First-principles data

We ran DFT (PBE) on tetragonal GaSb (No. 129) and found that its mean atomic volume is 26.0 Å3/atom.

When YGa2N3 (Cmc21) is calculated with PET-OMat-S (machine-learned potential), the mean atomic volume is 13.5 Å3/atom.

When monoclinic Al<sub>4</sub>GeO<sub>14</sub>Si<sub>2</sub>Sn (No. 8) is calculated with MACE-MPA-0 (machine-learned potential), the mean atomic volume is 11.2 Å3/atom.

We ran DFT (PBEsol) on tetragonal In (No. 139) and found that its mean atomic volume is 25.5 Å3/atom. Experimentally, In (I4/mmm) has a volume of 26.02 Å³/atom (diffraction).

When rhombohedral Mo<sub>2</sub>N<sub>3</sub>Ta (No. 155) is calculated with DFT (PBEsol), the mean atomic volume is 10.2 Å3/atom.

We ran DFT (r2SCAN) on tetragonal HfO<sub>4</sub>Zr (No. 119) and found that its mean atomic volume is 14.1 Å3/atom.

We ran DFT (PBEsol) on trigonal Ge<sub>4</sub>PbSi<sub>3</sub>Sn<sub>8</sub> (No. 156) and found that its mean atomic volume is 28.8 Å3/atom.

We ran PET-OMat-S (machine-learned potential) on tetragonal Co<sub>2</sub>Ge<sub>2</sub>Y (No. 139) and found that its mean atomic volume is 15.9 Å3/atom.

We ran DFT (PBEsol) on monoclinic GaInO<sub>3</sub> (No. 8) and found that its mean atomic volume is 12.0 Å3/atom. Experiment gives GaInO3 (P63/mmc) a volume of 11.42 Å³/atom (diffraction).

When antifluorite Na<sub>2</sub>Se (No. 225) is calculated with DFT (PBEsol), the mean atomic volume is 26.1 Å3/atom. When it is measured, the volume is 26.31 Å³/atom (diffraction).

We ran DFT (PBEsol) on orthorhombic AlGaKNaTe<sub>4</sub> (No. 23) and found that its mean atomic volume is 29.5 Å3/atom.

We ran DFT (PBEsol) on trigonal STe<sub>2</sub>Zn<sub>3</sub> (No. 156) and found that its mean atomic volume is 25.0 Å3/atom.

We ran DFT (PBEsol) on orthorhombic Mg<sub>3</sub>S<sub>4</sub>Zn (No. 65) and found that its mean atomic volume is 17.0 Å3/atom.

We ran DFT (PBEsol) on monoclinic K<sub>4</sub>O<sub>6</sub>SiSn (No. 11) and found that its mean atomic volume is 15.8 Å3/atom.

We ran PET-OMat-S (machine-learned potential) on Si4C (R3m) and found that its mean atomic volume is 16.0 Å3/atom.

We ran r²SCAN+rVV10 on InGaZnO4 (R3m) and found that its mean atomic volume is 11.6 Å3/atom.

We ran DFT (PBE) on CdZnO2 (Cmmm) and found that its mean atomic volume is 15.3 Å3/atom.

When tetragonal Ge<sub>2</sub>HfO<sub>8</sub>Ti (No. 82) is calculated with MACE-MPA-0+D3(BJ) (machine-learned potential), the mean atomic volume is 10.0 Å3/atom.

When rhombohedral LiSbTe<sub>2</sub> (No. 166) is calculated with PET-OMAD-S (machine-learned potential), the mean atomic volume is 27.3 Å3/atom.

When orthorhombic LaNbOPb<sub>2</sub>S<sub>5</sub> (No. 25) is calculated with DFT (PBEsol), the mean atomic volume is 25.2 Å3/atom.

When rhombohedral CoFeO<sub>6</sub>Ti<sub>2</sub> (No. 146) is calculated with DFT (PBE), the mean atomic volume is 10.4 Å3/atom.

When hexagonal AlV (No. 187) is calculated with DFT (PBEsol), the mean atomic volume is 14.2 Å3/atom.

When B2 CoFe is calculated with DFT (PBE), the mean atomic volume is 11.5 Å3/atom. Experiment gives CoFe (Pm-3m) a volume of 11.66 Å³/atom (diffraction).

We ran MACE-MPA-0 (machine-learned potential) on cubic Ag<sub>3</sub>Fe (No. 221) (remark: not the ground state) and found that its mean atomic volume is 16.8 Å3/atom.

We ran DFT (PBEsol) on ZnTe (F-43m) and found that its mean atomic volume is 27.8 Å3/atom. When ZnTe (F-43m) is measured, the volume is 28.22 Å³/atom (diffraction).

We ran DFT (r2SCAN) on anti-CdI2-type OTi<sub>2</sub> and found that its mean atomic volume is 12.1 Å3/atom.

When Ba2ZrSnO6 (Fm-3m) is calculated with WC, the mean atomic volume is 14.5 Å3/atom.

When rhombohedral GeS (No. 160) is calculated with DFT (PBEsol), the mean atomic volume is 19.2 Å3/atom. When GeS (Pnma) is measured, the volume is 20.48 Å³/atom (diffraction).

We ran WC on wurtzite BN and found that its mean atomic volume is 5.9 Å3/atom. Experimentally, BN (F-43m) has a volume of 5.91 Å³/atom (diffraction).

We ran DFT (PBEsol) on fluorite-type PtGa2 (Fm-3m) and found that its mean atomic volume is 17.3 Å3/atom. Measurements on it find a volume of 17.21 Å³/atom (diffraction).

We ran DFT (PBEsol) on trigonal Al<sub>7</sub>InN<sub>8</sub> (No. 156) and found that its mean atomic volume is 11.0 Å3/atom.

When monoclinic AlAs<sub>5</sub>Ga<sub>7</sub>P<sub>2</sub>Sb (No. 6) is calculated with GFN1-xTB (tight binding), the mean atomic volume is 23.9 Å3/atom.